{"formula": "La₂RhIn₈", "sg": "P4/mmm, no. 123", "xc": "SevenNet-l3i5 (machine-learned potential)", "volume [A^3/atom]": 25.7, "measured": "volume = 24.77 Å³/atom (293 K, diffraction)"}
{"formula": "BaAgZn₂", "sg": "R-3m, no. 166", "xc": "hybrid DFT (HSE06)", "remark": "without LO-TO splitting", "ω_max(Γ) [1/cm]": 152}
{"formula": "Sr₂GaSiAs", "sg": "P2₁/m, no. 11", "xc": "DFT (r2SCAN)", "remark": "doubtful: the gap is so narrow that the bands may be crossed or inverted", "calculated bandgap [eV]": 0.07}
{"formula": "Zn3Sn3Se2Te4", "sg": "C2/m", "xc": "TM", "calculated bandgap [eV]": 0.00}
{"formula": "diniobium carbide (Nb₂C)", "sg": "P-3m1, no. 164", "case": "shear strain of +1.2% between the [1-100] and [11-20] directions", "xc": "BLYP", "calculated bandgap [eV]": 0.00, "measured": "unstrained NbC0.5 (alloy, orthorhombic): band gap = 0 eV (a metal, no gap)"}
{"formula": "MgAg₂C₂O₆", "sg": "P-3, no. 147", "xc": "r²SCAN+rVV10", "calculated min. direct gap [eV]": 2.889}
{"formula": "BaLaTi₂O₅", "sg": "P4/mmm, no. 123", "xc": "SCAN", "calculated bandgap [eV]": 0.00}
{"formula": "MnPd₂Al₄", "sg": "R-3m, no. 166", "xc": "PET-OMat-S (machine-learned potential)", "shear modulus (VRH average) [GPa]": 53.69, "Young's modulus (Voigt–Reuss–Hill average) [GPa]": 140.2, "elastic stiffness coefficient c11 [GPa]": 197.6, "elastic stiffness coefficient c12 [GPa]": 88.86, "elastic stiffness coefficient c13 [GPa]": 74.41, "elastic stiffness coefficient c33 [GPa]": 214.2}
{"formula": "ZrMnPt₂", "sg": "Pmmm, no. 47", "case": "-1% (001) biaxial strain", "xc": "DFT (PBEsol)", "remark": "not the ground state", "calculated bandgap [eV]": 0.00}
{"formula": "NiAgCu₆", "sg": "P2/m, no. 10", "xc": "mBEEF", "remark": "doubtful: it includes the strain energy of another functional's geometry", "formation energy from the elements [eV atom⁻¹]": 0.07}
{"formula": "Mg₂YAsO₆", "sg": "R3, no. 146", "case": "R3 chemical order, 23% hetero-pairs", "xc": "DFT (PBEsol)", "volume [A^3/atom]": 10.7}
{"formula": "Au₅Pd", "sg": "P4/mmm, no. 123", "xc": "DFT (r2SCAN)", "volume [A^3/atom]": 17.1}
{"formula": "C₄H₄GaI₃N₂", "sg": "P-1, no. 2", "case": "-1.2% (010) biaxial strain", "xc": "HSE06+D3(BJ)", "calculated min. direct gap [eV]": 3.322}
{"formula": "Nb3TeI7", "sg": "P3m1", "xc": "HSE06+D3(BJ)", "calculated bandgap [eV]": 1.20}
{"formula": "ordered AlP₀.₅As₀.₅", "sg": "R3m, no. 160", "xc": "DFT (PBEsol)", "remark": "doubtful: it relaxed to a cell whose proportions differ from the given one's by over 8%", "average electron effective mass [m0]": 0.31}
{"formula": "YZnIn", "sg": "P63/mmc", "xc": "DFT (PBEsol)", "volume [A^3/atom]": 21.8}
{"formula": "MnFe₅CoNi", "sg": "Immm, no. 71", "case": "+1.5% (001) biaxial strain", "xc": "DFT (PBEsol)", "magnetization M [μ_B/atom]": 2.05}
{"formula": "Zr₂Co₃Ni", "sg": "R-3m, no. 166", "case": "+1.5% (10-10) biaxial strain", "xc": "DFT (r2SCAN)", "DOS near E_F (about ±0.2 eV) [states/eV per atom]": 1.265, "E_strain [meV/atom]": 6.512, "mean biaxial stress (tension positive) [GPa]": 4.933}
{"formula": "UFe₅Si₃", "sg": "P4/mmm, no. 123", "xc": "PET-OMat-S (machine-learned potential)", "elastic stiffness coefficient c44 [GPa]": 124.9, "Poisson's ratio (Voigt–Reuss–Hill average)": 0.237, "v_L (polycrystal) [km/s]": 6.233, "isotropic aggregate V_S [km/s]": 3.659, "θ_D^el [K]": 515.3}
{"formula": "Ti₈Ir₃Ag", "sg": "P4/mmm, no. 123", "xc": "DFT-LDA", "formation energy from the elements [eV atom⁻¹]": -0.57}
{"formula": "C₁₀H₈N₃O₆V", "sg": "C2, no. 5", "xc": "DFT-LDA", "calculated min. direct gap [eV]": 2.883}
{"formula": "Zr₃InN", "sg": "Pm-3m, no. 221", "case": "uniaxial ε_[001] = -3%, ε_⊥ = 0", "xc": "DFT (r2SCAN)", "applied uniaxial stress (σ > 0 for tension) [GPa]": -5.059}
{"formula": "Mn₂IrCo₂PdAl₂", "sg": "Pmmm, no. 47", "xc": "SevenNet-l3i5 (machine-learned potential)", "volume [A^3/atom]": 13.2}
{"formula": "HfRh₃B", "sg": "Pm-3m, no. 221", "xc": "RPA@r²SCAN", "formation energy from the elements [eV atom⁻¹]": -0.77}
{"formula": "BeSb₂", "sg": "P2₁/c, no. 14", "case": "under an applied pressure of 5 GPa", "xc": "PBEsol0", "calculated min. direct gap [eV]": 1.640}
{"formula": "AuPbSb", "sg": "F-43m, no. 216", "xc": "optB88-vdW", "elastic stiffness coefficient c44 [GPa]": 6.24, "Poisson's ratio (Voigt–Reuss–Hill average)": 0.415, "v_L (polycrystal) [km/s]": 2.730, "isotropic aggregate V_S [km/s]": 1.041, "θ_D^el [K]": 114.7}
{"formula": "AsOF", "sg": "Cc, no. 9", "case": "+2% (100) biaxial strain", "xc": "r²SCAN+D3(BJ)", "average electron effective mass [m0]": 0.89}
{"formula": "C₃₀H₁₀F₆N₂O₄S₂", "sg": "P2₁/c, no. 14", "case": "under an applied pressure of 2 GPa", "xc": "r²SCAN+D3(BJ)", "lowest zone-center optical phonon frequency (negative if imaginary) [1/cm]": 43.26}
{"formula": "Cd₃MgS₂Te₂", "sg": "Pmm2, no. 25", "case": "+1.6% (100) biaxial strain, out-of-plane dimension fixed", "xc": "hybrid DFT (HSE06)", "calculated min. direct gap [eV]": 1.644}
{"formula": "ScHfNi4Al2", "sg": "P-6m2", "xc": "DFT (PBEsol)", "bulk modulus B_0 [GPa]": 148}
{"formula": "PtPdAgGa", "sg": "P4mm", "xc": "HSEsol", "calculated bandgap [eV]": 0.00}
{"formula": "RbTiBr₃", "sg": "P6₃/mmc, no. 194", "xc": "PBEsol+DMFT", "long-time d-shell moment in the paramagnet (maximum over sites) [μB]": 1.495, "max. d-shell μ_inst [μB]": 1.886, "QP mass enhancement": 4.082}